Simulation summary

Y4In3GaSe2 in Pm, #6; DFT-HSE06; density of states within about 0.4 eV of the Fermi level: 0.197 states/eV per atom; energy of mixing from Y2Ga2Se and Y2In2Se in the R-3m structure: 9.150 meV/atom
cubic perovskite CsHgF3, biaxially strained by -3.6% in the (111) plane, cell otherwise fixed; DFT-PBEsol; calculated band gap: 0.47 eV
Sr2GeS4 in P21/m; DFT-r2SCAN; calculated band gap: 2.82 eV
ScPd5As in P4/mmm, #123; DFT-r2SCAN; density of states within about 0.2 eV of the Fermi level: 0.233 states/eV per atom
ScCd2BiO6 in R3, #146, in the ScZn2BiO6 lattice; r2SCAN+D3(BJ)-ATM; lowest optical phonon at the zone centre (negative if imaginary): 100.7 cm⁻¹; mean electronic relative permittivity: 4.686; long-wavelength refractive index (mean over directions): 2.165; birefringence (extraordinary less ordinary index): -0.029
MnGa4 in Im-3m, #229, under 2 GPa pressure; rSCAN; density of states within about 0.4 eV of the Fermi level: 0.243 states/eV per atom; largest spin moment on one atom: 1.770 μB; vs expt.: MnGa4 (Im-3m): ordered moment 0.8 μB (for Mn, at 1.5 K, by neutron powder diffraction, on a polycrystal)
Mg2InPN4 in Pmn21; MACE-MPA-0 (machine-learned potential); shear modulus (Hill average): 71.11 GPa; Young's modulus (Hill average): 181.4 GPa; Poisson's ratio (Hill average): 0.275; longitudinal speed of sound in a polycrystal: 7.332 km/s; transverse speed of sound in a polycrystal: 4.082 km/s; elastic Debye temperature: 588.2 K
Cs2PbSb2 in Ibam, #72; DFT-r2SCAN; lowest optical phonon at the zone centre (negative if imaginary): 31.88 cm⁻¹
ClF (chlorine monofluoride) in P21/c, #14; HSE06+D3; calculated smallest direct gap: 4.402 eV
BaZn4La in F-43m, #216; BEEF-vdW; volume: 24.0 Å³/atom
Nb2Ru in P-3m1, #164, under 8 GPa pressure; HISS; lowest optical phonon at the zone centre (negative if imaginary): 202.5 cm⁻¹
NaTlS in P4/nmm, #129; rev-vdW-DF2 (remark: doubtful: the cell is unstable against strain in DFT); elastic constant C11: 44.25 GPa; elastic constant C12: 15.52 GPa; elastic constant C13: 21.70 GPa; elastic constant C33: 50.68 GPa; elastic constant C44: -7.17 GPa
AlLa2Y in I-4m2, #119; PET-MAD-S 1.6 (machine-learned potential); lowest optical phonon at the zone centre (negative if imaginary): 21.45 cm⁻¹
Hf2V3Co in R-3m, #166, under uniaxial strain of +1% in the [11-20] direction; SevenNet-0 (machine-learned potential); volume: 15.8 Å³/atom
ScPdSn in F-43m, #216, in the ScNiSn lattice; mBEEF; density of states within about 0.2 eV of the Fermi level: 0.821 states/eV per atom; mean Fermi velocity: 3.787 10⁵ m/s
CdZn2Te3 in P3m1, #156, under 1.5 GPa pressure; DFT-HSE06; lowest optical phonon at the zone centre (negative if imaginary): 30.94 cm⁻¹
In3Sn in Pmmn; PET-OMAD-S (machine-learned potential) (remark: doubtful: it relaxed to a cell whose proportions differ from the given one's by over 8%); energy of formation: 0.01 eV/atom
Re7Os in P-6m2, #187; DFT-PBEsol; longitudinal speed of sound in a polycrystal: 5.637 km/s; transverse speed of sound in a polycrystal: 3.092 km/s; elastic Debye temperature: 421.2 K
AgCu8 in I4/mmm, #139, +1.6% (001) biaxial strain; DFT-r2SCAN (remark: doubtful); energy relative to the unstrained cell: 2.103 meV/atom
InGaPSb in Pm; rev-vdW-DF2; energy of formation: -0.13 eV/atom
Na2PbSnCl6 in R3, #146; PET-OMat-S (machine-learned potential); energy of formation: -1.55 eV/atom
TeAsBr in P63mc, #186, in the TeAsCl lattice; rVV10 (remark: without LO-TO splitting); top optical phonon: 234 cm-1
K2SCl6 in Fm-3m; DFT-PBEsol (remark: without LO-TO splitting); top optical phonon: 360 cm-1
CdSbO2F in P21/m, #11, +0.5% (100) biaxial strain; rVV10; lowest optical phonon at the zone centre (negative if imaginary): -38.92 cm⁻¹